formula & space group & functional & remark & result & experimental value \\
\hline
DyPoBr & Pmmn, No. 59 & HSE & 4f levels left out & calculated E$_g$^dir 1.68 eV & - \\
yttrium iron chromium oxide (Y$_2$FeCrO$_6$) & P2$_1$/c, No. 14 & r²SCANh & - & calculated E$_g$^dir 2.56 eV; calculated SOC-corrected band gap 2.54 eV; density 5.75 g/cm3; decomposition energy ΔE$_d$ (compound minus competing phases) 7 meV atom⁻¹ & - \\
pyrite-type zinc diselenide & - & HSE & - & calculated E$_g$^dir 2.01 eV; density 5.89 g/cm3; decomposition energy ΔE$_d$ (compound minus competing phases) 137 meV atom⁻¹ & - \\
calcium chromium niobium oxide (Ca$_2$CrNbO$_6$) & P2$_1$/c, No. 14 & HSE & - & calculated E$_g$^dir 3.77 eV; calculated SOC-corrected band gap 3.63 eV & - \\
layered perovskite TiLaKO$_4$ & - & HSE & - & calculated E$_g$^dir 4.27 eV & band gap = 4.09 eV (powder) \\
yttrium zirconium oxide (Y$_2$ZrO$_5$) & C2/c, No. 15 & HSE & - & calculated E$_g$^dir 4.88 eV & - \\
Mg$_5$Te$_4$Se & P3m1, No. 156 & r²SCAN+rVV10 & - & calculated E$_g$^dir 2.44 eV & - \\
Mn$_2$O$_5$Y & Pbam & HSE & - & calculated E$_g$^dir 3.07 eV; calculated SOC-corrected band gap 3.02 eV & optical gap = 1.21 eV \\
Magnéli phase tetravanadium heptoxide & - & HSE & - & calculated E$_g$^dir 2.16 eV; density 4.74 g/cm3; decomposition energy ΔE$_d$ (compound minus competing phases) 5 meV atom⁻¹ & band gap = 0.15 eV \\
B$_6$O (boron suboxide) & R$\bar{3}$m, No. 166 & HSE & - & calculated E$_g$^dir 2.82 eV & - \\
BaInIO6 & P312 & HSE & - & calculated E$_g$^dir 4.23 eV; calculated SOC-corrected band gap 4.19 eV & - \\
24R-silicon carbide & R3m, No. 160 & HSE & - & calculated E$_g$^dir 3.81 eV; density 3.24 g/cm3; decomposition energy ΔE$_d$ (compound minus competing phases) -276 meV atom⁻¹ & SiC (cubic, F-43m): smallest direct gap = 6.0 eV (300 K); SiC (α, P63mc): density = 3220 kg/m³, or 3.22 g/cm³ (298 K) \\
Ba$_3$SbN & Pnma, No. 62 & HSE & - & calculated E$_g$^dir 0.59 eV; calculated SOC-corrected band gap 0.56 eV & - \\
GaZnAsS & R3m, No. 160 & HSE & - & calculated E$_g$^dir 1.84 eV; density 4.66 g/cm3; decomposition energy ΔE$_d$ (compound minus competing phases) 39 meV atom⁻¹ & - \\
magnesium indium gallium telluride (MgInGaTe$_4$) & I$\bar{4}$, No. 82 & HSE & - & calculated E$_g$^dir 2.15 eV; calculated SOC-corrected band gap 1.84 eV; density 5.00 g/cm3; decomposition energy ΔE$_d$ (compound minus competing phases) 0 meV atom⁻¹ & - \\
Cd5TeSe4 & I-4 & HSE & - & calculated E$_g$^dir 1.49 eV; calculated SOC-corrected band gap 1.31 eV & CdSe0.8Te0.2 (alloy, P63mc): band gap = 1.56 eV (film, optical absorption), band gap = 1.56 eV (film, optical absorption) \\